crystal  symmetry  case  experiment  method  remark  result
AsITe  P21/m, #11  biaxially strained by +2.4% in the (100) plane, cell otherwise fixed  -  CAM-B3LYP  -  calculated lowest direct bandgap 3.538 eV
CaNa2Se4Si  I-42m, #121  -  -  HSE  -  calculated lowest direct bandgap 3.477 eV
N8SiSn5  R-3m, #166  -  -  GLLB-SC  -  calculated lowest direct bandgap 1.438 eV
As3SbSe6  P21/m, #11  uniaxial [100] strain of -0.8%  -  HSE06+D3  -  calculated lowest direct bandgap 1.127 eV; energy difference ΔE with respect to the unstrained lattice 0.126 meV per atom; σ_uniaxial (tensile > 0) -0.178 GPa
C17H22O5S  P1, #1  at 1.5 GPa  -  r2SCAN+D3(BJ)  doubtful: the cell isn't fully relaxed  calculated lowest direct bandgap 3.497 eV
antiperovskite Sr3SnO  Pm-3m  +3% shear strain between [110] and [001]  -  HSE  -  calculated lowest direct bandgap 0.207 eV; energy difference ΔE with respect to the unstrained lattice 3.267 meV per atom; shear stress σ_s 1.285 GPa
HgSe2TeZn2  Cm, #8  -  -  mTASK  -  calculated lowest direct bandgap 1.409 eV
MgZnO2  P3m1  -  MgZnO2 (alloy, P63mc): band gap 4.5 eV (film)  GGA-PBEsol  -  calculated lowest direct bandgap 1.692 eV
CsFGeO3Pb  P-6m2, #187  -  -  r²SCAN  -  calculated lowest direct bandgap 3.655 eV
BrI11Pb4Sr2  Pm, #6  -  -  DFT-LDA  -  calculated lowest direct bandgap 2.084 eV
Ge2ZnO2Cl2  C2/m  -  -  HSE  -  calculated lowest direct bandgap 3.587 eV
Ca2N2Ni  C2/m, #12  uniaxial [010] strain of +1%  -  HISS  doubtful  calculated lowest direct bandgap 0.895 eV
OsO2F4  P61  +1.5% biaxial strain in the (0001) plane  -  HSE06+D3(BJ)  -  calculated lowest direct bandgap 3.867 eV
Mg2N4SiSn  I-4, #82  -  -  HSE06@PBE  -  calculated lowest direct bandgap 3.685 eV
P2SSeTe  C2/m, #12  -  -  PBEsol0  -  calculated lowest direct bandgap 1.576 eV
In6MoO12  R-3, #148  -  -  HSE  -  calculated lowest direct bandgap 3.820 eV